First-principles data

We ran PBEsol on TiHfTe4 (Cmmm, #65) and found that its formation energy from the elements is -0.61 eV atom⁻¹.
When Ga2AlYN4 (I-4, #82) is calculated with PET-OMat-S+D3(BJ) (machine-learned potential), the formation energy from the elements is -0.99 eV atom⁻¹.
We ran MACE-MPA-0+D3(BJ) (machine-learned potential) on MoSSe (P3m1) and found that its formation energy from the elements is -0.84 eV atom⁻¹.
We ran LAK on SnPbSSe (P4/mmm, #123) (remark: doubtful: it includes the strain energy of another functional's geometry) and found that its formation energy from the elements is -0.49 eV atom⁻¹.
We ran PBE on Ni3Zr2Si4 (Cmce, #64) and found that its formation energy from the elements is -0.80 eV atom⁻¹.
We ran MACE-MPA-0 (machine-learned potential) on GaInTe2 (C2/m, #12) and found that its formation energy from the elements is -0.29 eV atom⁻¹.
When LiKTe2 (P63/mmc, #194) is calculated with MACE-MPA-0 (machine-learned potential), the formation energy from the elements is -0.74 eV atom⁻¹.
When monoclinic InGaO3 (C2/m) is calculated with PBE, the formation energy from the elements is -1.57 eV atom⁻¹.
We ran PBEsol on Al4PSb3 (Cm, #8) and found that its formation energy from the elements is -0.17 eV atom⁻¹.
When GaCuLa2 (P4/mmm, #123) is calculated with revPBE+D3(BJ) (remark: doubtful: it includes the strain energy of another functional's geometry), the formation energy from the elements is -0.29 eV atom⁻¹.
We ran PBE+D3(BJ) on PbMgO2 (Amm2, #38) and found that its formation energy from the elements is -1.64 eV atom⁻¹.
When Rb2Ca2FeO4 (C2/m) is calculated with PBE+U, the formation energy from the elements is -2.16 eV atom⁻¹.
We ran PBEsol on ZrVMo2Si4 (Pmm2) and found that its formation energy from the elements is -0.34 eV atom⁻¹.
We ran PET-OMat-S (machine-learned potential) on GeZn2PAs (P4mm, #99) and found that its formation energy from the elements is 0.10 eV atom⁻¹.
When Ag3Ca3PSb2 (P-6, #174) is calculated with PET-OMat-S (machine-learned potential), the formation energy from the elements is -0.70 eV atom⁻¹.
When TeMoO6 (P21/m, #11) is calculated with PBE (remark: doubtful: it includes the strain energy of another functional's geometry), the formation energy from the elements is -0.95 eV atom⁻¹.
We ran PBEsol on BaS (P63/mmc) (started as wurtzite) and found that its formation energy from the elements is -2.01 eV atom⁻¹. In experiments on BaS (Fm-3m), the formation enthalpy is -460 kJ/mol (298 K, tabulated standard enthalpy).
When KInCu2O4 (Amm2) is calculated with MACE-MPA-0 (machine-learned potential), the formation energy from the elements is -0.96 eV atom⁻¹.
We ran PBEsol on Ta2CrCN2 (P-6m2) and found that its formation energy from the elements is -0.70 eV atom⁻¹.
When Pd4GeSi3 (Pm, #6) is calculated with LDA (remark: doubtful: it includes the strain energy of another functional's geometry), the formation energy from the elements is -0.56 eV atom⁻¹.
We ran PET-OMat-S+D3(BJ) (machine-learned potential) on AlGa4InSb6 (R3, #146) and found that its formation energy from the elements is -0.06 eV atom⁻¹.
We ran LAK on Cu6PtCo (P-6m2, #187) (remark: doubtful: it includes the strain energy of another functional's geometry) and found that its formation energy from the elements is 0.01 eV atom⁻¹.
We ran r²SCAN+rVV10 on MgSn5O6 (P4mm, #99) and found that its formation energy from the elements is -1.62 eV atom⁻¹.
When VTaTiN3 (Imm2, #44) is calculated with r²SCAN, the formation energy from the elements is -1.42 eV atom⁻¹.